Computed values

Within DFT (LDA), half-Heusler TiPtGe [F-43m] is found to have a lattice constant a of 5.872 Å, a density of 10.35 g/cm³, a mean distance to the nearest neighbour of 2.543 Å and a shortest distance between two atoms of 2.543 Å. Experimentally, TiPtGe (F-43m) has a = 5.935 Å (powder, diffraction).

Within DFT (r2SCAN), A15 triniobium aluminide is found to have a lattice constant a of 5.180 Å. Measurements on it find a = 5.187 Å (Cr3Si type).

Within DFT (r2SCAN), hexagonal BaAlSi [P-6m2] is found to have a lattice constant a of 4.303 Å and a lattice constant c of 5.210 Å.

Within DFT (PBE), orthorhombic GeSi5 [Imm2] is found to have a lattice constant a of 3.897 Å, a lattice constant b of 11.69 Å, a lattice constant c of 5.509 Å, a density of 2.821 g/cm³, a mean distance to the nearest neighbour of 2.374 Å and a mean distance from Ge to its 4 nearest neighbours of 2.417 Å.

monoclinic MgZn2O3 [Cm] was studied in DFT (PBEsol), where its lattice constant a equals 11.77 Å, its lattice constant b equals 3.260 Å and its lattice constant c equals 7.652 Å.

SnSiO4 [P2] was studied in DFT (PBEsol), where its lattice constant a equals 5.752 Å, its lattice constant b equals 4.985 Å and its lattice constant c equals 9.318 Å.

rhombohedral calcium subnitride (Ca2N) [R-3m] was studied in DFT (r2SCAN), where its lattice constant a equals 3.602 Å, its lattice constant c equals 19.30 Å, its density equals 2.164 g/cm³, its mean distance to the nearest neighbour equals 2.426 Å and its shortest distance between two atoms equals 2.426 Å. Experimentally, it has a = 3.62 Å.

Within DFT (r2SCAN), Ge3SiO8 [R-3] is found to have a lattice constant a of 6.508 Å and a lattice constant c of 8.148 Å.

alpha-argentic fluoride was studied in r²SCAN+D3(BJ), where its lattice constant a equals 5.198 Å, its lattice constant b equals 5.638 Å, its lattice constant c equals 5.572 Å, its density equals 5.933 g/cm³, its mean distance to the nearest neighbour equals 2.089 Å and its mean spacing of the layers equals 2.786 Å. Experiment gives AgF2 (Pbca) a = 5.568, b = 5.831, c = 5.101 Å (orthorhombic Pbca, single crystal, single-crystal X-ray diffraction, on the paper's own axes) and a density of 5.942 g/cm³ (orthorhombic).

tetragonal PtFeCo3Ni3 [P4mm] (under -1.5% of biaxial strain in the (001) plane) was studied in DFT (PBE), where its lattice constant a equals 3.540 Å and its lattice constant c equals 7.363 Å.

Within DFT (PBEsol), trigonal Hf2Zr3TiN6 [P3m1] is found to have a lattice constant a of 3.169 Å and a lattice constant c of 15.53 Å.

rhombohedral BaSrCa2N2Cl2 [R3m] was studied in DFT (PBE), where its lattice constant a equals 3.822 Å and its lattice constant c equals 42.36 Å.